Within GW (G0W0@PBE), cubic PtHfSi (F-43m) (+1% biaxial strain in the (110) plane) is found to have a calculated VBM–CBM gap of 1.49 eV.
rhombohedral SnRu4Si3 (R3) was studied in r2SCAN meta-GGA (remark: doubtful: the gap is so narrow that the bands may be crossed or inverted), where its calculated VBM–CBM gap equals 0.08 eV.
As measured, HfSe2 (P-3m1) has a band gap of 1.1 eV. Within HSEsol, 1T-HfSe2 is found to have a calculated VBM–CBM gap of 0.85 eV.
Experimentally, unstrained TiBaO3 (phase not stated) has a band gap of 3.41 eV (polycrystal, thermal gap extrapolated to 0 K from high-temperature redox enthalpies, high-temperature equilibrium conductivity). monoclinic TiBaO3 (Pm) (+0.5% biaxial strain in the (001) plane) was studied in GW (G0W0@PBE), where its calculated VBM–CBM gap equals 3.26 eV.
Experimentally, GaTe0.5Se0.5 (alloy, monoclinic, C2/m) has a band gap of 1.8 eV (nanostructure, photoluminescence). hexagonal Ga2TeSe (P-6m2) (at 1 GPa) was studied in PBE+D3(BJ), where its calculated VBM–CBM gap equals 0.21 eV.
Within r2SCAN meta-GGA, trigonal AlSc5N6 (P31m) is found to have a calculated VBM–CBM gap of 1.16 eV.
cubic CaKCl3 was studied in optB88-vdW, where its calculated VBM–CBM gap equals 4.78 eV.
Within DFT (PBEsol), rhombohedral Si5C3Ge2 (R3m) is found to have a calculated VBM–CBM gap of 0.00 eV.
monoclinic PtHfSe4 (P2/m) (+3% biaxial strain in the (100) plane, other dimensions held) was studied in rev-vdW-DF2, where its calculated VBM–CBM gap equals 0.20 eV.
Within DFT (PBE), tetragonal CoRuWTi (P4mm) is found to have a calculated VBM–CBM gap of 0.00 eV.
hexagonal NbTaCN (P-6m2) was studied in DFT (PBE), where its calculated VBM–CBM gap equals 0.00 eV.
Measurements on Bi2Se3 (R-3m) find a band gap of 0.27 eV (tetradymite, 298 K). rhombohedral Bi2Se3 (R-3m) was studied in PBE0@PBE, where its calculated VBM–CBM gap equals 0.97 eV.
As measured, AlAs (zincblende, F-43m) has a band gap of 2.15 eV (300 K, indirect, excitonic gap, photoluminescence). AlAs (Pa-3) was studied in HSE06 hybrid DFT, where its calculated VBM–CBM gap equals 1.02 eV.
Within RPBE, monoclinic Zn2SiGeP4 (Pc) (+1.2% biaxial strain in the (010) plane) is found to have a calculated VBM–CBM gap of 1.10 eV.
When SnTiO3 (R-3) is measured, the band gap is 1.82 eV (powder, diffuse reflectance). SnTiO3 (R-3) was studied in HSE06 hybrid DFT, where its calculated VBM–CBM gap equals 2.50 eV.
When unstrained TiCaO3 (Pnma) is measured, the band gap is 3.6 eV (approximate). Within GW (G0W0@PBE), cubic TiCaO3 (Pm-3m) (on the lattice of SrTiO3) is found to have a calculated VBM–CBM gap of 3.16 eV.
In experiments on unstrained Y2O3 (Ia-3), the band gap is 5.6 eV (approximate). trigonal Y2O3 (P-3m1) (on the lattice of La2O3) was studied in HSE06@PBE, where its calculated VBM–CBM gap equals 4.88 eV.
tetragonal Zn3Ba2As2O2 (I4/mmm) was studied in HSEsol, where its calculated VBM–CBM gap equals 0.97 eV.
SnSi3Ge4 (Amm2) was studied in HSE06 hybrid DFT, where its calculated VBM–CBM gap equals 0.61 eV.
Ca6PSbCl6 (P4/mmm) was studied in DFT (PBEsol), where its calculated VBM–CBM gap equals 1.84 eV.
monoclinic NbScLaNaO6 (C2/m) (+1% uniaxial strain along [100]) was studied in DFT (PBEsol), where its calculated VBM–CBM gap equals 3.03 eV.
orthorhombic AlGaAsSb (I2_12_12_1) was studied in MS2, where its calculated VBM–CBM gap equals 1.03 eV.
trigonal Mo2W2S7Te (P3m1) (+2.25% biaxial strain in the (0001) plane, other dimensions held) was studied in rev-vdW-DF2, where its calculated VBM–CBM gap equals 0.00 eV.
Within vdW-DF-cx, Sr2TiSnO6 (P4/mmm) is found to have a calculated VBM–CBM gap of 2.57 eV.